First-principles data

HSE06 hybrid DFT predicts that the (11-20) surface of AuAlS2 [P63/mmc] (ending in AuAlS2 over AuAlS2, from the bulk band edges) has an ionization potential of 6.66 eV.
r2SCAN meta-GGA predicts that the (10-10) surface plane of Y3CuSnS7 [P6_3, no. 173] (terminated by a half layer of Cu over S, from the bulk band edges) has an ionization potential of 5.99 eV.
r2SCAN meta-GGA predicts that the (010) surface plane of orthorhombic LaScO3 (terminated by a half layer of LaO over O, from the bulk band edges) has an ionization potential of 4.57 eV.
r2SCAN meta-GGA gives the (110) surface plane of CsOH·2H2O [Pca2_1, no. 29] (terminated by 2 H (out of OH2) over O2H2 (out of O2H4), a half layer of H, 2 H (out of O2H4), O (out of OH2) and OH, from the bulk band edges) an ionization potential of 5.96 eV.
r2SCAN meta-GGA gives the (110) surface plane of CuAl5S8 [F-43m, no. 216] (terminated by S (out of AlS2) over AlS (out of AlS2) and CuAl3S4, from the bulk band edges) an ionization potential of 5.81 eV.
HSE06 hybrid DFT gives the (101) surface plane of Ca11Si4O18S [I4/mmm, no. 139] (terminated by CaS over Ca, from the bulk band edges) an ionization potential of 5.30 eV.
r²SCAN+rVV10 gives the (210) surface plane of BaGaAlTe4 [P4/nbm, no. 125] (terminated by BaTe (out of BaGaAlTe2) over Te, GaAlTe (out of BaGaAlTe2) and Te, from the bulk band edges) an ionization potential of 4.49 eV.
r2SCAN meta-GGA predicts that the (100) surface of Ag3In2(PO4)3 [C2/c] (ending in O over O and O, from the bulk band edges) has an ionization potential of 6.39 eV.
HSE06 hybrid DFT gives the (0001) surface of SrMg2N2 [P-3m1] (ending in Mg over N, from the bulk band edges) an ionization potential of 3.63 eV.
HSE06 hybrid DFT gives the (30-1) surface of CdZnTe2 [Cm] (ending in ZnTe (out of CdZnTe2) over CdZnTe2, from the bulk band edges) an ionization potential of 5.70 eV.
HSE06 hybrid DFT gives the (10-14) surface plane of alpha-AlF3 [R-3c, no. 167] (terminated by F over AlF, from the bulk band edges) an ionization potential of 14.15 eV.
r2SCAN meta-GGA predicts that the (011) surface plane of gamma-B (terminated by B over B, B and B, from the bulk band edges) has an ionization potential of 5.10 eV.
r2SCAN meta-GGA gives the (100) surface plane of Bi2WO6 [Aea2, no. 41] (terminated by a half layer of O over O, Bi, W, Bi, O and 4 O, from the bulk band edges) an ionization potential of 6.99 eV.
HSE06 hybrid DFT gives the (100) surface plane of Nd2Te3 [Pnma, no. 62] (terminated by Te over Nd and Te, from the bulk band edges) (remark: 4f levels left out) an ionization potential of 5.18 eV.
HSE06 hybrid DFT gives the (01-12) surface of rhombohedral CoZrF6 [R-3] (ending in half a plane of F over 2 F and CoZr, from the bulk band edges) an ionization potential of 8.63 eV.
r2SCAN meta-GGA gives the (110) surface plane of Ag2InBSe4 [I-4, no. 82] (terminated by AgBSe2 over Se, from the bulk band edges) an ionization potential of 5.71 eV.
r²SCAN+rVV10 predicts that the (11-1) surface plane of Bi4Sb2S9 [C2/c, no. 15] (terminated by a half layer of Bi2S2 over S, from the bulk band edges) has an ionization potential of 5.26 eV.
r2SCAN meta-GGA predicts that the (001) surface plane of Ag2MgF8 [P2_1/c, no. 14] (terminated by F (out of AgF) over F, Ag (out of AgF), F, F, Mg, F, F, AgF, F, F, AgF and F, from the bulk band edges) has an ionization potential of 9.80 eV.
r²SCAN+rVV10 predicts that the (100) surface of Cd7ZnTe8 [F-43m] (ending in half a plane of Cd over 4 Te, from the bulk band edges) has an ionization potential of 5.27 eV.
r²SCAN+U gives the (210) surface of MgNiO2 [P4/mmm] (ending in NiO over MgO, from the bulk band edges) an ionization potential of 5.65 eV.
HSE06 hybrid DFT predicts that the (10-10) surface of Sc2O2S [P63/mmc] (ending in half a plane of S over ScO, from the bulk band edges) has an ionization potential of 6.42 eV.
HSE06 hybrid DFT gives the (101) surface plane of HgBeTe2 [I-42d, no. 122] (terminated by a half layer of Te over Hg, from the bulk band edges) an ionization potential of 5.81 eV.
As measured, Fe2O3 (hematite (alpha, corundum type), R-3c) has an ionisation energy of 6.6 eV (film, photoelectron spectroscopy). r²SCAN+U gives the (0001) surface plane of hematite (Fe2O3) (terminated by Fe over 3 O, from the bulk band edges) an ionization potential of 5.38 eV.
r2SCAN meta-GGA predicts that the (001) surface plane of PbZr3O7 [P2_1/m, no. 11] (terminated by O over O and Zr, from the bulk band edges) has an ionization potential of 5.58 eV.